Simulation summary

Hg2GeTe4 [I-4], -1% biaxial strain in the (100) plane
functional: GAM
volume: 37.1 Å³/atom

Nb$_{6}$PbS$_{16}$ [Amm2], under an applied pressure of 4 GPa
functional: PBEsol
density of states within about 0.4 eV of the Fermi level: 0.315 states/eV per atom

Pt$_{2}$Ti$_{2}$S$_{3}$Se$_{5}$ [Pm]
functional: TM
density of states within about 0.4 eV of the Fermi level: 0.237 states/eV per atom

SnGe$_{2}$Pb$_{2}$ [Imm2]
functional: PBEsol
formation energy: 0.22 eV/atom

C$_{2}$H$_{5}$N$_{3}$O$_{3}$ [Cc], under an applied pressure of 2 GPa
functional: r2SCAN+D3(BJ)
longest distance from O to its first shell of neighbours: 1.241 Å
change in volume: -7.339 %

NiSc$_{2}$Ca [P4/mmm]
functional: PBEsol
formation energy: -0.13 eV/atom

AuPt$_{4}$Mn$_{5}$ [P4/mmm], AFM, alternating (110) planes
functional: HSE06
remark: doubtful: it includes the strain energy of another functional's geometry
energy relative to the ferromagnetic start: -96.39 meV per Mn atom

lithium barium orthosilicate (Li$_{2}$BaSiO$_{4}$) [I$\bar{4}$2m], -2% biaxial strain parallel to (100)
functional: PBEsol
volume: 11.9 Å³/atom
observed: unstrained Li2BaSiO4 (P63cm): volume = 12.55 Å³/atom (298 K, diffraction)

Au$_{2}$Cs$_{3}$I [C2/m], atomic ordering with C2/m symmetry
functional: PET-MAD-S 1.6 (machine-learned potential)
bulk modulus: 9 GPa

C6H5IN2 [P-1]
functional: HSE06+D3(BJ)
calculated band gap: 2.20 eV

BaScO6I [P312]
functional: HSE06
calculated smallest direct gap: 4.183 eV

Sn$_{2}$NiCu$_{4}$Ag [Pm], -1% biaxial strain parallel to (010)
functional: PBEsol
density of states within about 0.2 eV of the Fermi level: 0.377 states/eV per atom
energy relative to the unstrained cell: 1.772 meV/atom
mean in-plane stress, positive in tension: -1.745 GPa

InBiCa$_{2}$S$_{5}$ [Cmc2$_{1}$], under an applied pressure of 6 GPa
functional: PBEsol
mean electron effective mass: 0.27 m_e

TeSeO4 [C2]
functional: rev-vdW-DF2
hole mass (harmonic mean over directions): 1.047 m_e
energy relative to the Pmmn order: -5.334 meV/atom

Pb3SSe2 [P-3m1], +0.75% biaxial strain in the (0001) plane
functional: PET-MAD-S 1.6 (machine-learned potential)
volume: 28.8 Å³/atom

potassium ferrate(V) (K$_{3}$FeO$_{4}$) [I4/mmm]
functional: r2SCAN
formation energy: -1.43 eV/atom

CdLi$_{2}$SiS$_{2}$Se$_{2}$ [Fmm2]
functional: PBEsol
mean electron effective mass: 0.22 m_e

L21 GaCo$_{2}$Fe, under an applied pressure of 6 GPa
functional: PBEsol+SOC
density of states within about 0.2 eV of the Fermi level: 0.323 states/eV per atom
largest spin moment on one atom: 2.708 μB
largest orbital moment on one atom, in size: 0.051 μB

Zr5Zn2C3 [R-3m]
functional: vdW-DF3-opt1
remark: doubtful: it includes the strain energy of another functional's geometry
formation energy: -0.68 eV/atom

CaCu3O4 [Pm-3n]
functional: PBEsol+DMFT
largest lasting moment of a d shell in the paramagnet: 0.807 μB
largest instantaneous moment of a d shell: 0.928 μB

PtTaS$_{4}$ [P2/m]
functional: rVV10
volume: 20.5 Å³/atom

RhNaS$_{2}$ [P$\bar{3}$m1]
functional: revTPSS
volume: 17.8 Å³/atom

Cu3P2 [P42/nmc]
functional: MACE-MPA-0 (machine-learned potential)
remark: without LO-TO splitting
highest zone-center phonon frequency: 336 cm-1

Li4UO5 [I4/m], +0.75% biaxial strain in the (001) plane
functional: N12
lowest optical phonon at the zone centre (negative if imaginary): 165.7 cm⁻¹
mean electronic relative permittivity: 4.205
long-wavelength refractive index (mean over directions): 2.051
birefringence (extraordinary less ordinary index): 0.083